Calculated properties

[DFT (PBEsol)] orthorhombic Pb2SnSe3 (Cmcm): theoretical band gap = 0.00 eV [measured: Pb2SnSe3 (alloy, Fm-3m): band gap = 0.1 eV (film, doped, 2 K, infrared Landau-level magneto-spectroscopy)]
[GFN1-xTB (tight binding)] monoclinic ordered Hf0.25Zr0.5Ti0.25Se2 (P2/m), (100)-plane biaxial strain: -1%: average DOS within approximately ±0.4 eV of the Fermi level = 0.764 states/eV per atom
[DFT (PBEsol)] tetragonal MnPdNi6 (P4/mmm): average DOS within approximately ±0.2 eV of the Fermi level = 1.452 states/eV per atom, spin polarisation in the vicinity of the Fermi level = -33.21 %, largest local magnetic moment (spin contribution) = 3.046 μB
[DFT (PBEsol)] K2ZnZrS4 (F-43m): theoretical minimum vertical band gap = 1.692 eV
[r²SCAN+rVV10] Cr4NbN5 (Immm), on the lattice of Ti4NbN5: total magnetic moment per atom = 1.08 μ_B/atom
[DFT (PBEsol)] L12 PdCu3 (Pm-3m), ε_biax = +2% in the (001) plane, all other strains zero (remark: without LO-TO splitting): highest-frequency Γ mode without LO–TO splitting = 230 1/cm
[DFT (PBE)] cubic Mn6Rh7Ga16 (Fm-3m): total magnetic moment per atom = 0.67 μ_B/atom
[r2SCAN meta-GGA] orthorhombic Ru3NiSi8 (Cmmm): theoretical band gap = 0.00 eV
[SevenNet-0 (machine-learned potential)] monoclinic Sn3CdSe4 (C2/m) (remark: doubtful: it includes the strain energy of another functional's geometry): formation energy = -0.41 eV atom⁻¹
[PET-OMat-S+D3(BJ) (machine-learned potential)] trigonal Sn3N4 (P31c) (remark: without LO-TO splitting): highest-frequency Γ mode without LO–TO splitting = 750 1/cm
[DFT (PBEsol)] delafossite CuAlO2 (R-3m) (remark: without LO-TO splitting): highest-frequency Γ mode without LO–TO splitting = 753 1/cm [measured: highest zone-centre phonon = 767 cm⁻¹ (delafossite, powder, Raman spectroscopy)]
[r2SCAN meta-GGA] orthorhombic Ba2YInSe5 (Cmc21), (001)-plane biaxial strain: -1%: harmonic mean of the directional hole effective masses = 0.547 m₀, energy relative to the unstrained structure = 1.352 meV per atom, mean in-plane stress (negative in compression) = -0.665 GPa
[GW (G₀W₀@PBEsol)] tetragonal ordered Zr0.5Ti0.5O2 (P-4m2): theoretical band gap = 3.97 eV [measured: Zr0.5Ti0.5O2 (alloy, Pbcn): band gap = 3.65 eV (diffuse reflectance at room temperature)]
[DFT (PBE)] MnP-type PdSi (Pnma): average DOS within approximately ±0.2 eV of the Fermi level = 0.265 states/eV per atom
[SCAN] NbMoN2 (P3m1): average DOS within approximately ±0.4 eV of the Fermi level = 0.377 states/eV per atom
[MACE-MPA-0 (machine-learned potential)] orthorhombic WRuIr2O8 (Cmmm), ε_biax = -3% in the (100) plane, all other strains zero: energy relative to the unstrained structure = 41.62 meV per atom, mean in-plane stress (negative in compression) = -21.45 GPa
[non-SCC DFTB (tight binding)] hexagonal SiO2 (P6322), (10-10)-plane biaxial strain: -1.2%: energy relative to the unstrained structure = 0.715 meV per atom, mean in-plane stress (negative in compression) = -0.624 GPa
[DFT (PBEsol)] monoclinic NiAuIn2 (P2/m), (100)-plane biaxial strain: +0.75%: average DOS within approximately ±0.4 eV of the Fermi level = 0.383 states/eV per atom, mean in-plane stress (negative in compression) = 0.908 GPa
[r2SCAN meta-GGA] monoclinic Pb3Zr2SnO9 (Pm): mass per unit volume = 8.189 g cm⁻³, mean NN distance = 2.105 Å, unit-cell parameter a = 5.963 Å, unit cell dimension b = 4.129 Å, lattice parameter c = 9.279 Å, β (conventional cell) = 108.7 deg
[SevenNet-l3i5 (machine-learned potential)] cubic VN: K_0 = 326 GPa [measured: VN (Fm-3m): bulk modulus = 267.7 GPa (film, from elastic constants measured by line-focus acoustic microscopy)]
[PW91] hexagonal MoN (P63/mmc): average DOS within approximately ±0.2 eV of the Fermi level = 0.395 states/eV per atom
[PET-OMat-S (machine-learned potential)] rhombohedral Mg2ZrVS6 (R3): atomic volume = 20.0 Å³/atom
[DFT (PBEsol)] tetragonal ordered AlP0.8Sb0.2 (I-4): unit-cell parameter a = 8.849 Å, lattice parameter c = 5.607 Å, mass per unit volume = 2.879 g cm⁻³, mean NN distance = 2.398 Å
[r2SCAN meta-GGA] tetragonal ordered PbSe0.25S0.25Te0.5 (P4/mmm): atomic volume = 31.7 Å³/atom